First-principles data

Compound  Space group  System  Method  Remark  Result  measured
Mg5Zn2O7  R-3m  -  DFT (PBEsol)  -  lattice parameter a 2.994 Å; unit-cell parameter c 51.15 Å; theoretical density 4.571 g/cm^3; avg. NN distance rNN 2.106 Å; shortest bond length from Mg to its first coordination sphere 2.095 Å; longest Mg bond length in the first coordination shell 2.112 Å  -
Na2Ge2Se5  Cmcm  -1.6% uniaxial strain along [010]  DFT (PBEsol)  -  lattice parameter a 13.44 Å; unit-cell edge length b 13.16 Å; unit-cell parameter c 11.00 Å; theoretical density 4.004 g/cm^3; avg. NN distance rNN 2.489 Å; shortest bond length from Se to its first coordination sphere 2.304 Å  Na2Ge2Se5 (Cmcm): a = 13.507, b = 13.363, c = 11.034 Å (diffraction, on the paper's own axes); unstrained Na2Ge2Se5 (orthorhombic, first modification): density = 4.07 g/cm³ (X-ray density)
lanthanum iron silicide (LaFe3Si2)  No. 191  -  DFT (PBE)  not the ground state  theoretical density 6.716 g/cm^3; avg. NN distance rNN 2.501 Å; lattice parameter a 5.328 Å  -
Fe-Pt-Mn compound Fe3Pt2Mn  No. 123  -  PET-OMat-S (machine-learned potential)  -  wavenumber of the lowest-lying optical phonon at the Brillouin zone centre (negative if imaginary) 81.14 cm^-1  -
MoWO5  I4mm  at 3 GPa  revPBE  -  theoretical E_gap 0.00 eV  -
sodium silver sulfide (Na3AgS2)  No. 72  -0.5% biaxial strain in the (001) plane  RPBE  -  CBM effective mass 0.38 m_e  -
strontium aluminum silicide (SrAl2Si2)  No. 164  at 6 GPa  DFT (PBE)  -  electronic density of states near the Fermi level (within about 0.2 eV) 0.142 states/eV per atom  -
ordered Sr0.5Ca0.5O  No. 166  -1.2% uniaxial strain along [0001]  DFT (PBE)  -  theoretical E_gap 3.38 eV  -
AlBSb2  No. 51  -  rev-vdW-DF2  -  cell volume per atom 26.2 A^3/atom  -
Al2B2N3Sb  No. 25  -  PBE+D3  -  electronic density of states near the Fermi level (within about 0.2 eV) 0.098 states/eV per atom  -
ordered In0.5Ga0.5Te  -  isolated sheet  DFT (PBE)  without LO-TO splitting  highest Γ-point phonon frequency 238 cm^-1  -
tantalum niobium tungsten boride (TaNb2WB4)  No. 160  -  DFT (PBE)  -  electronic density of states near the Fermi level (within about 0.2 eV) 0.268 states/eV per atom  -
lithium lanthanum bismuth oxide (LiLaBi2O7)  No. 119  -  revPBE  doubtful: it includes the strain energy of another functional's geometry  formation energy per atom -1.35 eV per atom  -
PbHfO2S  No. 123  at 10 GPa  DFT (PBEsol)  -  change in cell volume -6.716 %  -
hcp zinc  -  -  DFT (PBEsol)  -  electronic density of states near the Fermi level (within about 0.2 eV) 0.187 states/eV per atom; average vF 14.91 10⁵ m/s  -
Na2CuClBr2  No. 156  -  DFT-LDA  -  formation energy per atom -1.38 eV per atom  -
tin silicide (SnSi5)  No. 119  -  DFT (PBEsol)  doubtful: differences from other cells or methods may come from unequal k-meshes, smearings or other settings; without LO-TO splitting  highest Γ-point phonon frequency 475 cm^-1  -
titanium molybdenum silicide (TiMoSi4)  No. 22  -  DFT-LDA  -  cell volume per atom 13.3 A^3/atom  -
chalcopyrite NaPN2  No. 122  -  PBE0@PBE  -  theoretical E_gap 6.89 eV  -
gallium aluminum nitride (GaAl2N3)  No. 8  +1.5% biaxial strain in the (010) plane, other dimensions held  DFT-LDA  -  CBM effective mass 0.27 m_e  -
Al4PAs2Sb  No. 6  +1.6% uniaxial strain along [001]  DFT (PBEsol)  -  longest As bond length in the first coordination shell 2.507 Å; average transverse strain -0.432 %  -
ordered Ga0.4Al0.6Sb  No. 44  -2.25% biaxial strain in the (100) plane  DFT (PBEsol)  -  cell volume per atom 28.2 A^3/atom  -
Ge6SSe2Te3  No. 5  -  DFT-LDA  doubtful: it includes the strain energy of another functional's geometry  formation energy per atom -0.12 eV per atom  -
Mg3Pb5S7Se  R3m  +1.6% biaxial strain in the (0001) plane  PBE0  -  theoretical E_gap 1.32 eV  -